Simulation summary

HSE06+D3 run on ZrAs2O6F2 [P-3m1], under an applied pressure of 6 GPa finished: volume per atom = 12.3 Å³/atom
PBEsol+U run on barium nickelate [Pm-3m] (remark: doubtful) finished: volume per atom = 12.0 Å³/atom; vs expt.: BaNiO3 (P63mc): volume = 13.20 Å³/atom (diffraction)
SevenNet-l3i5 (machine-learned potential) run on CuZnHgBS4 [I-4] finished: modulus of rigidity (Hill average) = 28.14 GPa, Young's modulus E in the Hill approximation = 74.70 GPa, C11 = 102.6 GPa, C12 = 61.49 GPa, C13 = 59.01 GPa, C33 = 87.80 GPa
HSE03+SOC run on BaZnGa2Al [I-4m2], under uniaxial strain of -2% in the [001] direction finished: volume per atom = 22.3 Å³/atom